Calculated properties

compound	space group	system	theory	remark	result	expt.
CoPdNi2	C2/m	+1% uniaxial strain along [100]	DFT (PBEsol)	-	density of states within about 0.2 eV of the Fermi level 1.187 states/eV per atom; mean Fermi velocity 2.677 10⁵ m/s; spin polarisation near the Fermi level -74.27 %; largest spin moment on one atom 1.824 μB; energy relative to the unstrained cell 1.034 meV/atom; uniaxial stress, positive in tension 2.954 GPa	-
potassium hexabromoosmate	#225	uniaxially strained by +1% along [001]	DFT (PBEsol)	-	density of states within about 0.2 eV of the Fermi level 0.526 states/eV per atom; spin polarisation near the Fermi level -95.36 %; largest spin moment on one atom 1.394 μB; energy relative to the unstrained cell 0.119 meV/atom; uniaxial stress, positive in tension 0.130 GPa	-
AuAgCu2	P4/mmm	-	MS2	-	density of states within about 0.2 eV of the Fermi level 0.259 states/eV per atom	-
Si4CGe3	Amm2	+0.5% uniaxial strain along [010]	DFT-LDA	-	density of states within about 0.2 eV of the Fermi level 0.108 states/eV per atom	-
Mg₄CuSe₅	#139	-	PW91	-	density of states within about 0.2 eV of the Fermi level 0.318 states/eV per atom	-
SrBi	Cmcm	-	DFT (PBE)	-	density of states within about 0.2 eV of the Fermi level 0.745 states/eV per atom; mean Fermi velocity 4.188 10⁵ m/s	-
LaAl₄	#139	-	WC	-	density of states within about 0.2 eV of the Fermi level 0.508 states/eV per atom	-
fcc copper	-	-	DFT (PBE)	-	density of states within about 0.2 eV of the Fermi level 0.305 states/eV per atom; mean Fermi velocity 10.89 10⁵ m/s; shear modulus (Hill average) 50.30 GPa; Young's modulus (Hill average) 134.8 GPa; elastic constant C11 175.1 GPa; elastic constant C12 123.2 GPa	shear modulus 46 GPa (fcc), Young's modulus 123 GPa (approximate value), C11 168.4 GPa (single crystal, 300 K), C12 123 GPa (fcc, single crystal, 298 K)
Sn₂BiNbO₆	#123	-	DFT (PBE)	-	density of states within about 0.2 eV of the Fermi level 0.204 states/eV per atom	-
Ti3Sn	Fm-3m	-	DFT (PBE)	-	density of states within about 0.2 eV of the Fermi level 0.857 states/eV per atom; mean Fermi velocity 2.155 10⁵ m/s; spin polarisation near the Fermi level -31.38 %; largest spin moment on one atom 1.347 μB	-
Hf₅MoC₄	#164	pressurized to 4 GPa	DFT (PBEsol)	-	density of states within about 0.2 eV of the Fermi level 0.380 states/eV per atom	-
NbMoSe₄	#8	uniaxially strained by -1.5% along [100]	rev-vdW-DF2	-	density of states within about 0.2 eV of the Fermi level 0.615 states/eV per atom; energy relative to the unstrained cell 1.019 meV/atom; uniaxial stress, positive in tension -0.936 GPa	-
VPt₂Se₆	-	two-dimensional (2D) nanosheet	DFT (PBE)	-	density of states within about 0.2 eV of the Fermi level 0.567 states/eV per atom; spin polarisation near the Fermi level 78.54 %; largest spin moment on one atom 1.208 μB	-
CoNiGeSi	#25	-	DFT (PBEsol)	doubtful: the average over energy may be far from the value at the Fermi level itself, and can even change the other way	density of states within about 0.2 eV of the Fermi level 0.510 states/eV per atom	-
FeNbAs₂Cl₂	#187	-	r2SCAN+rVV10	-	density of states within about 0.2 eV of the Fermi level 0.547 states/eV per atom; spin polarisation near the Fermi level -18.25 %; largest spin moment on one atom 2.206 μB	-
cubic antiperovskite Ni₃ZnN	-	-	r2SCAN meta-GGA	-	density of states within about 0.2 eV of the Fermi level 0.612 states/eV per atom	-
TaZrC₂	#166	lattice fixed to that of HfZrC₂	rev-vdW-DF2	-	density of states within about 0.2 eV of the Fermi level 0.264 states/eV per atom	-
WRh₃	#194	-	rSCAN	-	density of states within about 0.2 eV of the Fermi level 0.733 states/eV per atom	-
MoVTe₄	-	two-dimensional (2D) nanosheet	DFT (PBEsol)	-	density of states within about 0.2 eV of the Fermi level 0.669 states/eV per atom	-
ScHfFe4	F-43m	-	DFT (PBE)	-	density of states within about 0.2 eV of the Fermi level 0.669 states/eV per atom; spin polarisation near the Fermi level 18.70 %; largest spin moment on one atom 1.749 μB	-
WTiS₃Se	#156	-	DFT (PBE)	-	density of states within about 0.2 eV of the Fermi level 0.277 states/eV per atom	-
Pt₃PdGe₄	#6	uniaxially strained by +2% along [010]	DFT (PBE)	-	density of states within about 0.2 eV of the Fermi level 0.282 states/eV per atom; energy relative to the unstrained cell 2.293 meV/atom; uniaxial stress, positive in tension 2.132 GPa	-
TiNbSi₂	#71	-	DFT (PBEsol)	-	density of states within about 0.2 eV of the Fermi level 0.489 states/eV per atom; mean Fermi velocity 5.252 10⁵ m/s	-
YBaCuFeO₅	#99	uniaxially strained by +3% along [001], zero transverse strain	DFT-LDA	doubtful	density of states within about 0.2 eV of the Fermi level 0.357 states/eV per atom	-